Calculated properties

At the DFT-PBEsol level, willemite-II trisilicon tetranitride shows a bulk modulus K of 261 GPa. In the lab, Si3N4 (β, P63/m) shows a bulk modulus of 234 GPa (ceramic, hot-pressed, textured).
At the DFT-PBE level, ordered Ta0.5Nb0.5 in #221 shows a bulk modulus K of 183 GPa.
According to SevenNet-l3i5 (machine-learned potential), Li2SbNbS6 in #148 has a bulk modulus K of 34 GPa.
According to PET-MAD-S 1.6 (machine-learned potential), VWSi2 in Pmmm has a bulk modulus K of 197 GPa.
At the optB88-vdW level, fcc platinum shows a bulk modulus K of 246 GPa. Measurements on it find a bulk modulus of 278.3 GPa (300 K).
At the GFN1-xTB (tight binding) level, PbGe5C6 in P3m1 shows a bulk modulus K of 151 GPa.
According to PET-MAD-S 1.6 (machine-learned potential), ScGa2In3N6 in Cm has a bulk modulus K of 151 GPa.
At the MACE-MPA-0 (machine-learned potential) level, HfGeO4 in P-421m shows a bulk modulus K of 187 GPa. In experiments on HfGeO4 (I41/a), the bulk modulus is 242 GPa (high-pressure angle-dispersive powder X-ray diffraction).
According to PET-OMat-S+D3(BJ) (machine-learned potential), Ti2Ni2AlP in #160 has a bulk modulus K of 149 GPa.
At the PET-OMat-S (machine-learned potential) level, Pt2PdNiGe4 in #6 shows a bulk modulus K of 132 GPa.
At the DFT-PBE level, Te in Pm-3m shows a bulk modulus K of 50 GPa. In experiments on Te (hexagonal, P3121), the bulk modulus is 23.02 GPa.
At the DFT-PBEsol level, CaMg2Sb2 in #164 (fixed CaMg2Bi2 cell) shows a bulk modulus K of 34 GPa.
At the PET-MAD-S 1.6 (machine-learned potential) level, ordered ZnS0.4Se0.4Te0.2 in #119 shows a bulk modulus K of 63 GPa.
According to DFT-r2SCAN, TiCr3N4 in Pm-3m (remark: not the ground state) has a bulk modulus K of 275 GPa.
According to PET-OMat-S (machine-learned potential), IrCo2NiAl4 in #123 has a bulk modulus K of 180 GPa.
At the GFN1-xTB (tight binding) level, Ge7Sn in Pmn21 shows a bulk modulus K of 68 GPa.
According to PET-MAD-S 1.6 (machine-learned potential), CuGaSeTe in #156 has a bulk modulus K of 54 GPa.
According to PET-OMat-S (machine-learned potential), ordered Ge2.5Si0.5N4 in #166 has a bulk modulus K of 214 GPa.
At the DFT-PBEsol level, InAl5Sb6 in #25 shows a bulk modulus K of 52 GPa.
At the DFT-PBEsol level, ordered Mg0.25Hg0.75Se in #6 shows a bulk modulus K of 50 GPa.
According to DFT (LDA), K2Ca2AsBi in #99 (fixed K2Ca2AsSb cell) has a bulk modulus K of 24 GPa.
According to SevenNet-0 (machine-learned potential), Li2HfWO6 in #146 has a bulk modulus K of 120 GPa.
According to PET-OMat-S (machine-learned potential), PbBi in Fm-3m has a bulk modulus K of 45 GPa.
According to DFT-PBE, WO3 in Pm-3m has a bulk modulus K of 234 GPa. Measurements on WO3 (P21/c) find a bulk modulus of 27 GPa.